First-principles data

SiB3 (Imma); r²SCAN+rVV10; V/N: 10.2 A^3/atom
CoV2Se4 (C2/m); r2SCAN meta-GGA (remark: the magnetic order is undecided); maximum atomic magnetic moment μ_max: 2.27 μ_B; μ0M: 0.00 T; energy of the lowest non-ferromagnetic order relative to the ferromagnetic state: -11 meV per magnetic atom
SrCN2 (strontium carbodiimide) (Pnnm, No. 58); r2SCAN meta-GGA; V/N: 17.0 A^3/atom [measured: SrCN2 (R-3m): volume 17.12 Å³/atom (293 K, diffraction)]
Ca2PtO4 (Pbam, No. 55), temperature: 300; Boltzmann equation in PET-MAD, on a structure that the potential relaxed and DFT didn't; directionally averaged lattice contribution to the thermal conductivity at room temperature (MLFF + BTE): 16.07 W/(m·K); largest principal value of the lattice thermal conductivity tensor at room temperature (machine learning interatomic potential, phonon BTE): 29.17 W/(m·K); min. principal κL (300 K, BTE, MLIP): 7.77 W/(m·K); MLIP-based Boltzmann-transport lattice thermal conductivity anisotropy (highest/lowest direction) at room temperature: 3.75; average isotopically pure lattice thermal conductivity at room temperature (BTE, machine-learning potential): 16.25 W/(m·K); MLIP-BTE average phonon linewidth normalized by frequency at room temperature: 1.20 %
Pt2In2O7 (Fd-3m, No. 227), temperature: 300; r2SCAN meta-GGA; c-axis κ_lat at room temperature from first-principles Boltzmann transport (r²SCAN): 15.23 W/(m·K)
NdY2Ta3O12 (C2/c, No. 15); r2SCAN meta-GGA; static dielectric constant ε0: 19.2
ZnGeSb2 (P-42c, No. 112); r²SCAN+rVV10; ρ: 5.64 g/cm^3; E_coh: 2.85 eV/atom; DOS(EF): 0.046 per eV per atom
Li3Y4MgSn4Bi4 (Amm2); r²SCAN+rVV10, from the optical spectrum; plasma frequency ωp of the free electrons: 3.89 eV
ordered LuInTe1.5Se0.5 (R3m, No. 160), (11-20) surface; r2SCAN meta-GGA; γ_surf: 0.50 J/m2
Zn3TeSe2 (Imm2, No. 44); r2SCAN meta-GGA; shear modulus μ: 28 GPa; modulus of elasticity: 73 GPa
LuSc5Au6Sb8 (I-4, No. 82); r2SCAN meta-GGA; ρ: 9.41 g/cm^3; formation energy ΔEcp relative to the most competing phases: 40 meV per atom; E_coh: 3.97 eV/atom
Li3MgUO4N (Cm); r2SCAN meta-GGA; V/N: 10.3 A^3/atom